Simulation summary

Formula  Space group  System  observed  Theory  Remark  Result
orthorhombic As1 Ga1 Ni1 Pd1  Pmn21, #31  (100) surface plane, 3.5 Å thin film  -  DFT-r2SCAN  -  surface energy 1.05 J/m2
orthorhombic Al1 Ga1 Mg1 O4  Imma, #74  neutral Al antisite on the Mg site, 28-atom cell, μi = μi(pure element)  -  PBE+D3(BJ)  doubtful: it includes the strain energy of another functional's geometry  formation energy 2.04 eV
BAs  P63/mmc  sheet, 3 layers  -  rev-vdW-DF2  -  cleavage energy 0.36 J/m2
AsI3  -  sheet  -  DFT-r2SCAN  -  electron affinity 3.85 eV
cubic Fe1 Mn1  Pm-3m, #221  -  -  DFT-PBEsol  -  volume 10.8 Å³/atom
trigonal ordered MoSe1.5Te0.5  P3m1, #156  -  MoSe1.5Te0.5 (alloy, P63/mmc): optical gap 1.42 eV (1 layer, photoluminescence peak)  rVV10  -  computed widest gap near the Fermi level 0.514 eV; computed gap between filled and empty levels 0.514 eV
cubic C1 Ge3 Sn4  P-43m, #215  -  -  SevenNet-l3i5 (machine-learned potential)  -  formation energy 0.33 eV/atom
Cd2Hg2SeTe3  R3m  -  -  PBE+D3(BJ)  doubtful: it includes the strain energy of another functional's geometry  formation energy -0.24 eV/atom